DFT results

PBEsol run on MoN [#194], neutral oxygen in an interstitial position, 32-atom supercell, N-rich conditions finished: E_f = 3.13 eV
r2SCAN run on InGa4P5 [#8] finished: a = 12.98 Å, length of lattice vector b = 3.910 Å, cell length c = 9.599 Å, theoretical density = 4.291 g/cc, mean distance to the closest neighbouring atom = 2.375 Å, conventional-cell β = 119.4 °
WC run on LuF3 (11-20) surface [#164], 3.9 Å thick film finished: surface energy γ = 0.27 J m⁻²
MACE-MPA-0 (machine-learned potential) run on MgAu2Al (10-10) surface [#194], 7.6 Å thick film finished: surface energy γ = 1.13 J m⁻²
HSE06 run on SiSn (100) surface [#51], slab thickness 8.3 Å, H-passivated finished: electron affinity (EA) = 3.16 eV
PET-OMAD-S (machine-learned potential) run on Nb2Cd3SbP3 [R3m] finished: modulus of rigidity (Hill average) = 22.81 GPa, Young's modulus (Voigt–Reuss–Hill average) = 63.19 GPa, Γ-point frequency of the computational cell's topmost phonon branch = 396.1 cm⁻¹, polycrystalline Poisson's ratio ν (Hill average) = 0.385, polycrystalline longitudinal elastic wave velocity vl = 4.523 km s⁻¹, vt (polycrystal) = 1.955 km s⁻¹
revTPSS run on Sn2SeTe (11-20) surface [#166], 4.3 Å thick film finished: electron affinity (EA) = 3.66 eV
PBE+D3(BJ) run on TiSn2SSe5 [#156], neutral sulfur vacancy, supercell size: 36 atoms finished: calculated energy gap between occupied and unoccupied states = 0.161 eV
PBEsol run on HfGeO4 [I41/a], (001) surface, 5.3 Å film finished: ionisation energy = 7.41 eV
PBEsol run on zincblende SiGe (110) surface, slab thickness 13.8 Å, H-passivated finished: z_max − z_min of the non-H nuclei in the slab = 11.73 Å, minimum interatomic distance excluding H atoms = 2.390 Å
PBE run on Ga2PSb [P3m1] finished: DOS within ~0.4 eV of EF = 0.077 states/eV per atom
PBE run on WC-type TaAs, carbon incorporated on the arsenic sublattice, doped with 12.5% carbon and biaxially strained by +1.5% in the (0001) plane finished: DOS within ~0.4 eV of EF = 0.345 states/eV per atom
PBEsol run on NbAs (110) surface [#109], 8.5 Å thick film finished: WF = 4.10 eV
HSE06 run on PbSnTe2 (110) surface [#123], 6.4 Å thick film finished: calculated direct band gap = 1.237 eV
PBE run on cubic Ba2YTaO6 (110) surface, 12.0 Å thick film finished: calculated energy band gap = 2.41 eV [measured: bulk Ba2YTaO6 (Fm-3m): band gap 4.6 eV (powder, diffuse reflectance)]
PW91 run on TiVO4 (100) surface [#65], 6.5 Å thick film finished: max. atomic spin moment ms = 0.971 μ_B
PBEsol run on LiBeBO3 (010) surface [#2], 4.0 Å thick film finished: mean distance to the closest neighbouring atom = 1.489 Å, film thickness (nucleus to nucleus) = 3.146 Å, shortest interatomic distance = 1.314 Å
LDA run on Cs2SnCl3I3 [#42] (remark: doubtful: it includes the strain energy of another functional's geometry) finished: formation energy per atom = -1.43 eV per atom
PBE run on CuSe2 [Pnnm], (100) surface, 7.5 Å film finished: DOS within ~0.2 eV of EF = 0.597 states/eV per atom
PBE run on MoRu2Al (110) surface [#225], 6.4 Å thick film (remark: doubtful: it includes the strain energy of another functional's geometry) finished: surface energy γ = 2.15 J m⁻²
PET-OMat-S (machine-learned potential) run on C49 TiSi2 [Cmcm], (001) surface, 5.4 Å film finished: surface energy γ = 1.72 J m⁻²
PET-MAD-S 1.6 (machine-learned potential) run on TiPtSi2 [Pmn21], (100) surface, 3.6 Å film finished: surface energy γ = 1.40 J m⁻²
r2SCAN run on NaZnSb [P4/nmm] finished: a = 4.424 Å, cell length c = 7.430 Å [measured: a = 4.42, c = 7.478 Å (tetragonal PbClF (Cu2Sb) type, single crystal, 173 K, single-crystal X-ray diffraction)]
WC run on MoSeTe [#160], nanosheet, layer count 4 (remark: doubtful: the gap is so narrow that the bands may be crossed or inverted) finished: calculated direct band gap = 0.125 eV
HSE06@PBE run on YLuCl6 [#5], nanosheet, layer count 3 finished: calculated direct band gap = 6.403 eV
vdW-DF run on WFe2Al (110) surface [#225], 6.2 Å thick film (remark: not the ground state) finished: DOS within ~0.2 eV of EF = 0.896 states/eV per atom, spin polarization P close to the Fermi level = -5.75 %, max. atomic spin moment ms = 0.189 μ_B
PBE+D3(BJ) run on MgI2O6 [#143] finished: a = 5.587 Å, cell length c = 4.707 Å
PBEsol run on Cu3AgBr4 [#215] finished: formation energy per atom = -0.32 eV per atom
PBE+D3(BJ) run on orthorhombic AgF2, nanosheet, 1-layer slab finished: DOS within ~0.2 eV of EF = 0.870 states/eV per atom
vdW-DF-C09 run on CaSn3Se4 [#221] finished: modulus of rigidity (Hill average) = 30.23 GPa, Young's modulus (Voigt–Reuss–Hill average) = 76.58 GPa, stiffness matrix element C11 = 137.3 GPa, stiffness matrix element C12 = 13.36 GPa, stiffness matrix element C44 = 17.85 GPa
PBE+D3(BJ) run on WVO4 [#187], fluorine incorporated on the oxygen sublattice (next to 3 W), substituted fraction x = 1/16 finished: a = 2.788 Å, cell length c = 9.654 Å, average bond length at the dopant site (3 nearest neighbors) = 2.156 Å, atomic volume change ΔΩ/Ω0 = -1.589 %
HSE06 run on ZrTiO4 [#31] finished: calculated direct band gap = 5.017 eV [measured: ZrTiO4 (alloy, Pbcn): band gap 3.65 eV (diffuse reflectance at room temperature)]